According to r2SCAN meta-GGA, cubic CsSnCl3 (space group Pm-3m) has a ν_VRH of 0.312, a vL (polycrystal) of 3.440 km/s, a polycrystalline shear wave velocity of 1.797 km/s and an elastic Debye temperature θD of 184.0 K.
At the r2SCAN meta-GGA level, BaZrO3 (space group Pm-3m) (on the lattice of BaNpO3) shows a ν_VRH of 0.176, a vL (polycrystal) of 5.749 km/s, a polycrystalline shear wave velocity of 3.604 km/s and an elastic Debye temperature θD of 458.7 K. When unstrained BaZrO3 (Pm-3m) is measured, the Poisson's ratio is 0.31 and the Debye temperature is 544 K (from elastic constants, ultrasonic pulse echo).
According to HSE06 hybrid DFT, Ag3TlHfS4 (space group P-43m) has a ν_VRH of 0.392 and a vL (polycrystal) of 2.780 km/s.
According to DFT (PBEsol), Nb4Mn4Ni4Al3Ga (space group P-43m) has a ν_VRH of 0.371, a vL (polycrystal) of 6.033 km/s, a polycrystalline shear wave velocity of 2.734 km/s and an elastic Debye temperature θD of 390.6 K.
According to HSE12, ZrCu4Cd (space group F-43m) has a ν_VRH of 0.281, a vL (polycrystal) of 4.919 km/s, a polycrystalline shear wave velocity of 2.714 km/s and an elastic Debye temperature θD of 368.3 K.
At the r2SCAN meta-GGA level, Ni2SiSe4 (space group Fd-3m) shows a ν_VRH of 0.380.
At the DFT (PBEsol) level, NaLaTa2O6 (space group Fm-3m) shows a ν_VRH of 0.344, a vL (polycrystal) of 6.177 km/s, a polycrystalline shear wave velocity of 3.012 km/s and an elastic Debye temperature θD of 431.5 K.
At the r2SCAN meta-GGA level, ordered SnAs0.25P0.75 (space group Pm-3m) shows a ν_VRH of 0.287, a vL (polycrystal) of 4.681 km/s, a polycrystalline shear wave velocity of 2.560 km/s and an elastic Debye temperature θD of 303.3 K.
At the SG4 level, CsVN2 (space group Fd-3m) shows a ν_VRH of 0.322, a vL (polycrystal) of 5.896 km/s, a polycrystalline shear wave velocity of 3.021 km/s and an elastic Debye temperature θD of 386.0 K.
At the r2SCAN meta-GGA level, Ta6WSi (space group Pm-3) shows a ν_VRH of 0.312, a vL (polycrystal) of 4.627 km/s, a polycrystalline shear wave velocity of 2.419 km/s and an elastic Debye temperature θD of 312.2 K.
At the DFT (PBEsol) level, cubic perovskite BaNbO3 shows a ν_VRH of 0.273, a vL (polycrystal) of 6.840 km/s, a polycrystalline shear wave velocity of 3.822 km/s and an elastic Debye temperature θD of 531.9 K.
According to DFT-LDA, pyrite-type IrS2 has a ν_VRH of 0.283, a vL (polycrystal) of 5.933 km/s, a polycrystalline shear wave velocity of 3.262 km/s and an elastic Debye temperature θD of 438.5 K.
At the r2SCAN meta-GGA level, Ti7InN2 (space group Fm-3m) shows a ν_VRH of 0.324, a vL (polycrystal) of 6.872 km/s, a polycrystalline shear wave velocity of 3.507 km/s and an elastic Debye temperature θD of 479.5 K.
At the r2SCAN meta-GGA level, Zr3GaC (space group Pm-3m) shows a ν_VRH of 0.260, a vL (polycrystal) of 6.231 km/s, a polycrystalline shear wave velocity of 3.549 km/s and an elastic Debye temperature θD of 446.4 K.
At the DFT (PBEsol) level, MnWN2 (space group P63/mmc) shows a ν_VRH of 0.249, a vL (polycrystal) of 6.850 km/s, a polycrystalline shear wave velocity of 3.959 km/s and an elastic Debye temperature θD of 624.8 K.
According to GAM, Sc4SiTe3 (space group Pm-3m) has a ν_VRH of 0.275, a vL (polycrystal) of 4.507 km/s, a polycrystalline shear wave velocity of 2.513 km/s and an elastic Debye temperature θD of 287.2 K.
At the r2SCAN meta-GGA level, MgYIr4 (space group F-43m) shows a ν_VRH of 0.370, a vL (polycrystal) of 4.560 km/s, a polycrystalline shear wave velocity of 2.074 km/s and an elastic Debye temperature θD of 269.8 K.
According to HSE06 hybrid DFT, Ba2AlNbO6 (space group Fm-3m) has a ν_VRH of 0.253, a vL (polycrystal) of 6.970 km/s, a polycrystalline shear wave velocity of 4.008 km/s and an elastic Debye temperature θD of 570.3 K.
According to DFT (PBEsol), Cd3PbTe4 (space group P-43m) has a ν_VRH of 0.440, a vL (polycrystal) of 2.705 km/s, a polycrystalline shear wave velocity of 0.886 km/s and an elastic Debye temperature θD of 89.85 K.
According to DFT (PBEsol), Mg6SnO8 (space group Fm-3m) has a ν_VRH of 0.213, a vL (polycrystal) of 7.888 km/s, a polycrystalline shear wave velocity of 4.765 km/s and an elastic Debye temperature θD of 718.5 K.
At the DFT (PBEsol) level, vacancy-ordered double perovskite Rb2SnCl6 (space group Fm-3m) shows a ν_VRH of 0.272, a vL (polycrystal) of 2.671 km/s, a polycrystalline shear wave velocity of 1.494 km/s and an elastic Debye temperature θD of 162.4 K.
According to DFT (PBEsol), NaBaZnSb (space group F-43m) has a ν_VRH of 0.297, a vL (polycrystal) of 3.069 km/s, a polycrystalline shear wave velocity of 1.650 km/s and an elastic Debye temperature θD of 176.7 K.
At the HISS level, Y2Ni2O7 (space group Fd-3m) shows a ν_VRH of 0.253, a vL (polycrystal) of 8.398 km/s, a polycrystalline shear wave velocity of 4.831 km/s and an elastic Debye temperature θD of 731.4 K.
At the DFT (PBEsol) level, WRh7 (space group Fm-3m) shows a ν_VRH of 0.258, a vL (polycrystal) of 6.304 km/s, a polycrystalline shear wave velocity of 3.600 km/s and an elastic Debye temperature θD of 497.6 K.
At the N12 level, K2ZrTaO6 (space group Fm-3m) shows a ν_VRH of 0.259, a vL (polycrystal) of 7.314 km/s, a polycrystalline shear wave velocity of 4.170 km/s and an elastic Debye temperature θD of 580.9 K.
According to DFT (PBEsol), rock-salt NaCl (space group Fm-3m) has a ν_VRH of 0.259, a vL (polycrystal) of 4.628 km/s, a polycrystalline shear wave velocity of 2.641 km/s and an elastic Debye temperature θD of 312.4 K. In the lab, it shows a Poisson's ratio of 0.256 (rock salt, 300 K, Hill average from single-crystal constants, ultrasonic pulse), a longitudinal speed of sound of 4.57 km/s (halite, polycrystal, pore-free evaporite rock, mean value), a transverse speed of sound of 2630 m/s (halite) and a Debye temperature of 308 K (calorimetric).
At the DFT (PBEsol) level, Ti6PtIn (space group Pm-3) shows a ν_VRH of 0.312, a vL (polycrystal) of 5.431 km/s, a polycrystalline shear wave velocity of 2.841 km/s and an elastic Debye temperature θD of 373.1 K.
At the HSE06 hybrid DFT level, WPd12 (space group Im-3) shows a ν_VRH of 0.355, a vL (polycrystal) of 4.394 km/s, a polycrystalline shear wave velocity of 2.085 km/s and an elastic Debye temperature θD of 280.0 K.
At the DFT (PBEsol) level, TaRuCoAl (space group Pmmm) shows a ν_VRH of 0.320, a vL (polycrystal) of 5.621 km/s, a polycrystalline shear wave velocity of 2.889 km/s and an elastic Debye temperature θD of 403.1 K.
According to DFT (PBEsol), NbB12 (space group Fm-3m) has a ν_VRH of 0.210, a vL (polycrystal) of 11.27 km/s, a polycrystalline shear wave velocity of 6.833 km/s and an elastic Debye temperature θD of 1147 K.
At the DFT (PBEsol) level, Ni3Se4 (space group Fd-3m) shows a ν_VRH of 0.360, a vL (polycrystal) of 4.808 km/s, a polycrystalline shear wave velocity of 2.249 km/s and an elastic Debye temperature θD of 293.3 K.
At the DFT-LDA level, BaSnS3 (space group Pm-3m) (at 12 GPa) shows a ν_VRH of 0.319, a vL (polycrystal) of 5.915 km/s, a polycrystalline shear wave velocity of 3.049 km/s and an elastic Debye temperature θD of 364.9 K.